{"compound": "AgCa", "space_group": "Cmcm, No. 63", "method": "DFT-r2SCAN", "lowest plasma frequency of any direction [eV]": 4.39, "highest plasma frequency of any direction [eV]": 5.99, "root-mean-square Fermi velocity [10⁵ m/s]": 6.33, "resistivity times mean free path [10⁻¹⁶ Ω m²]": 13.8, "resistivity times mean free path, along the best axis [10⁻¹⁶ Ω m²]": 10.3, "resistivity times mean free path, along the worst axis [10⁻¹⁶ Ω m²]": 17.6}
{"compound": "Bi2MgHfO6", "space_group": "R3", "system": "temperature: 300", "method": "Boltzmann equation in PET-MAD, on a structure that the potential relaxed and DFT didn't", "share of the lattice thermal conductivity that is tunnelling between modes at 300 K by the Boltzmann equation in a learned potential [%]": 21, "share of the heat-carrying phonons' scattering that is by four-phonon collisions at 300 K by the Boltzmann equation in a learned potential [%]": 12, "free path beyond which half of the heat is carried at 300 K by the Boltzmann equation in a learned potential [nm]": 28.9}
{"compound": "ZrCuKSe₃", "space_group": "Cmcm, No. 63", "method": "r2SCAN+rVV10", "lowest optical vibration at Γ [cm⁻¹]": 43, "highest vibration at Γ, with the longitudinal shift [cm⁻¹]": 251, "mean frequency of the polar vibrations [cm⁻¹]": 58}
{"compound": "Pb₃Zr₅Po", "space_group": "P6₃/mcm, No. 193", "method": "DFT-PBEsol", "magnetic moment [μB/atom]": 0.00}
{"compound": "rubidium metatitanate (Rb₂TiO₃)", "space_group": "I4mm, No. 107", "method": "DFT-HSE06", "calculated least direct gap [eV]": 3.38}
{"compound": "AgSbP2Se6", "space_group": "P21", "method": "r2SCAN+rVV10", "magnetic moment [μB/atom]": 0.00}
{"compound": "OsMoB₄", "space_group": "P6̄m2, No. 187", "method": "DFT (LDA)", "depth of absorption at 30.4 nm by TDDFT [nm]": 14.5, "depth of absorption at 58.4 nm by TDDFT [nm]": 5.9, "reflectance at 30.4 nm by TDDFT [%]": 1.65, "reflectance at 58.4 nm by TDDFT [%]": 40.6}
{"compound": "WMoB2", "space_group": "Amm2", "method": "DFT-PBE", "volume [Å³/atom]": 10.4}
{"compound": "TlCa₃H₄", "space_group": "P4/mmm, No. 123", "method": "DFT-r2SCAN", "density [g/cm³]": 3.97, "energy above competing phases [meV/atom]": 36, "cohesive energy [eV/atom]": 2.81, "states at Fermi level [per eV per atom]": 0.17}
{"compound": "Na2Li(NO3)3", "space_group": "Cc", "method": "DFT-r2SCAN", "volume [Å³/atom]": 11.3}
{"compound": "platinum cobaltate (CoPtO₂)", "space_group": "P6₃/mmc, No. 194", "method": "r2SCAN, from the optical spectrum", "plasma energy of the free electrons [eV]": 4.78}
{"compound": "SrMg2Cl6", "space_group": "P-31m", "method": "DFT-HSE06", "calculated band gap [eV]": 6.92}
{"compound": "Au₂Pt₃Ca₅As₅", "space_group": "P6̄m2, No. 187", "method": "r2SCAN+rVV10", "calculated band gap [eV]": 0.00}
{"compound": "RhCu₂RbBr₆", "space_group": "P3̄1m, No. 162", "method": "r2SCAN+rVV10", "remark": "without LO-TO splitting", "highest zone-center phonon [cm-1]": 233}
{"compound": "SnTaS2", "space_group": "P-6m2", "method": "r2SCAN+rVV10", "volume [Å³/atom]": 20.7, "experimental value": "SnTaS2 (P63/mmc): volume 20.49 Å³/atom (diffraction)"}
{"compound": "Bi₂BaLi₂", "space_group": "P4/nmm, No. 129", "method": "r2SCAN+rVV10", "density [g/cm³]": 6.79, "energy above competing phases [meV/atom]": -22, "cohesive energy [eV/atom]": 2.95, "states at Fermi level [per eV per atom]": 0.39}
{"compound": "Pt₂NiTa", "space_group": "Pmmn, No. 59", "method": "r2SCAN+rVV10", "magnetic moment [μB/atom]": 0.00}
{"compound": "YMgPd2", "space_group": "Fm-3m", "system": "wavelength: 633, thickness: 10", "method": "PBEsol, for the best-conducting or the mean polarisation", "energy of the lowest plasmon for the best-conducting or the mean polarisation [eV]": 11.95}
{"compound": "Mg₅CaSb₄", "space_group": "I4̄m2, No. 119", "method": "r2SCAN+rVV10", "density [g/cm³]": 3.77, "energy above competing phases [meV/atom]": 130, "cohesive energy [eV/atom]": 2.80}
{"compound": "BeSi₃P₂", "space_group": "I4̄m2, No. 119", "method": "DFT-r2SCAN", "formation energy [eV/atom]": -0.26}
{"compound": "BeAuPd", "space_group": "P4/mmm, No. 123", "method": "DFT-r2SCAN", "density [g/cm³]": 13.00, "energy above competing phases [meV/atom]": 49, "cohesive energy [eV/atom]": 4.10, "states at Fermi level [per eV per atom]": 0.31}
{"compound": "Pb₂Pt₃Te₂", "space_group": "P3̄m1, No. 164", "method": "r2SCAN+rVV10, from the optical spectrum", "plasma energy of the free electrons [eV]": 5.05}
{"compound": "AlInBi₂Se₅", "space_group": "P3m1, No. 156", "method": "optB86b-vdW", "volume [Å³/atom]": 26.7}
{"compound": "ordered Ga₀.₅Al₀.₅N", "space_group": "P3m1, No. 156", "method": "r2SCAN+D4", "density [g/cm³]": 4.80, "energy above competing phases [meV/atom]": 8}